According to DFT (PBEsol), Ta2NbSiC4 [P3m1] (remark: without LO-TO splitting) has a highest-frequency Γ mode without LO–TO splitting of 717 cm-1.

According to SevenNet-l3i5 (machine-learned potential), Sn7C [Pmm2] (remark: without LO-TO splitting) has a highest-frequency Γ mode without LO–TO splitting of 413 cm-1.

At the DFT (r2SCAN) level, FeAl [Imma] ((001)-plane biaxial strain: +1%) (remark: without LO-TO splitting) shows a highest-frequency Γ mode without LO–TO splitting of 378 cm-1.

At the DFT (r2SCAN) level, HfTaCoNi [Amm2] (remark: without LO-TO splitting) shows a highest-frequency Γ mode without LO–TO splitting of 250 cm-1.

According to DFT (PBEsol), SrCaF4 [P4/mmm] (remark: without LO-TO splitting) has a highest-frequency Γ mode without LO–TO splitting of 372 cm-1.

Measurements on InN (F-43m) find a highest zone-centre phonon of 457 cm⁻¹ (film, Raman scattering). At the DFT (r2SCAN) level, InN [F-43m] (-1.5% biaxial strain in the (110) plane) (remark: without LO-TO splitting) shows a highest-frequency Γ mode without LO–TO splitting of 475 cm-1.

According to DFT (PBEsol), Cd2MnO3 [P63mc] (remark: not the ground state; without LO-TO splitting) has a highest-frequency Γ mode without LO–TO splitting of 486 cm-1.

At the MACE-MPA-0 (machine-learned potential) level, K2NaLiZn2O4 [Cm] (remark: without LO-TO splitting) shows a highest-frequency Γ mode without LO–TO splitting of 559 cm-1.

According to DFT (PBEsol), BaPdGeSi2 [I4mm] (remark: without LO-TO splitting) has a highest-frequency Γ mode without LO–TO splitting of 302 cm-1.

According to DFT (r2SCAN), Al2Ir [Pmmm] (remark: without LO-TO splitting) has a highest-frequency Γ mode without LO–TO splitting of 425 cm-1.

According to PET-OMAD-S+D3(BJ) (machine-learned potential), AsPO2F6 [P-1] (at 4 GPa) (remark: without LO-TO splitting) has a highest-frequency Γ mode without LO–TO splitting of 1171 cm-1.

According to DFT (r2SCAN), Ti [P6/mmm] (+1.2% uniaxial strain parallel to [1-100]) (remark: without LO-TO splitting) has a highest-frequency Γ mode without LO–TO splitting of 234 cm-1.

According to DFT (PBEsol), NaCaLuF6 [P3] (remark: without LO-TO splitting) has a highest-frequency Γ mode without LO–TO splitting of 431 cm-1.

According to PET-OMAD-S+D3(BJ) (machine-learned potential), CaZn3W4O16 [P2] (remark: without LO-TO splitting) has a highest-frequency Γ mode without LO–TO splitting of 891 cm-1.

According to SOGGA, Sc2SeS [R-3m] (remark: without LO-TO splitting) has a highest-frequency Γ mode without LO–TO splitting of 362 cm-1.

Experimentally, BaTiO3 (Amm2) has a highest zone-centre phonon of 532 cm⁻¹ (Raman scattering). At the DFT (PBEsol) level, BaTiO3 [Amm2] (remark: without LO-TO splitting) shows a highest-frequency Γ mode without LO–TO splitting of 518 cm-1.